Calculated properties

PET-MAD-S 1.6 (machine-learned potential) run on Na3Li3P2 in P3m1 (remark: without LO-TO splitting) finished: highest phonon wavenumber at q = 0 (without LO–TO splitting) = 361 cm-1
r²SCAN run on cubic Sc4Se3S in No. 221 finished: V/N = 20 A^3/atom
Stillinger-Weber (force field) run on Zn5S4Se in I-4m2 finished: V/N = 20 A^3/atom
PBE run on CrFeNi2P2 in P-62m finished: E_form = -0.5 eV/atom
LDA run on WMo in Cmmm, +2.4% biaxial strain in the (100) plane (remark: without LO-TO splitting) finished: highest phonon wavenumber at q = 0 (without LO–TO splitting) = 228 cm-1
SCAN run on orthorhombic AlCuAgPt in No. 47, biaxial ε∥ = +1%, (001) plane finished: mean density of states in a window of roughly ±0.2 eV centred on EF = 0.347 states/eV per atom, mean carrier speed at the Fermi energy = 7.381 10⁵ m/s
LDA run on tetragonal BiIn in No. 129 finished: V/N = 29 A^3/atom [experiment: volume = 29.88 Å³/atom (diffraction)]
LDA run on Sn2Si4As3P3, free-standing 2D crystal finished: CBM depth below vacuum = 4.0 eV
r²SCAN run on tetragonal V2KCs3F12 in No. 115 finished: maximum atom-resolved spin moment = 0.960 Bohr magnetons
PBE run on Hg2SSe in R-3m (remark: doubtful: it includes the strain energy of another functional's geometry) finished: relative total energy (Amm2 phase taken as zero) = -68.28 meV atom⁻¹
PBEsol run on orthorhombic W4Ta4SiCN4 in No. 21 finished: calculated density = 14.94 g cm⁻³, average nearest-neighbor distance ⟨dNN⟩ = 2.116 Å, unit-cell edge length a = 6.192 Å, cell parameter along the b axis = 8.942 Å, cell parameter along the c axis = 6.244 Å, avg. NN distance at the W site (5 neighbors) = 2.249 Å
PET-OMAD-S (machine-learned potential) run on tetragonal Nb4HfN5 in No. 139, under 12 GPa pressure finished: V/N = 10 A^3/atom